Simulation summary

With PBEsol+D3(BJ), we obtain for ordered Ba0.5Ca0.5O2 (space group Cmmm) (superlattice with 1/1 periodicity) a calculated E_g of 2.29 eV.
With HISS, we obtain for C15 LaOs2 a calculated E_g of 0.00 eV. In experiments on it, the band gap is 0 eV (C15, a metal, no gap).
With HSE06+D3(BJ), we obtain for ordered ZrSnS2.5SeTe0.5 (space group P3m1) (superlattice with 4/4 periodicity) a calculated E_g of 0.00 eV.
With DD-RSH-CAM, we obtain for AgAuGeO2 (space group C2/c) a calculated E_g of 2.10 eV.
Calculations on HfZrCoNi (space group Amm2) with HISS yield a calculated E_g of 0.00 eV.
With HSE06, we obtain for Ca3MgC (space group Pm-3m) a calculated E_g of 0.00 eV.
With PBEsol+DMFT, we obtain for Zr8Rh2FeNi (space group P422) (1 + 1 superlattice) a calculated E_g of 0.00 eV.
Calculations on Rb4ZnCdPbSn (space group Cm) with GW (G₀W₀@r2SCAN) yield a calculated E_g of 0.80 eV.
Calculations on SnSeS (space group P-3m1) (superlattice with 2/2 periodicity) with r2SCAN+rVV10 yield a calculated E_g of 0.93 eV. In the lab, SnSeS (alloy, P-3m1) shows a band gap of 1.59 eV (nanostructure, diffuse reflectance).
Calculations on Zr3Ta3Al2 (space group R32) with HSE03 yield a calculated E_g of 0.00 eV.
With r2SCAN, we obtain for LaYTa2O8 (space group P2) (1 + 1 superlattice) a calculated E_g of 4.45 eV.
Calculations on ZrRu2SiGe (space group P4/mmm) (superlattice with 1/1 periodicity) with HSE06 yield a calculated E_g of 0.00 eV.
With LDA, we obtain for cubic LaAlO3 a calculated E_g of 3.43 eV. Experiment gives LaAlO3 (perovskite) a band gap of 5.6 eV (d-state bandgap).
With AM05, we obtain for SrMg2InO (space group P4/mmm) a calculated E_g of 0.00 eV.
With HSE12, we obtain for ordered MgPtAl0.5Ga0.5 (space group P-6m2) (superlattice with 1/1 periodicity) a calculated E_g of 0.00 eV.
With DD-RSH-CAM, we obtain for AgPN2 (space group I-42d) a calculated E_g of 4.00 eV.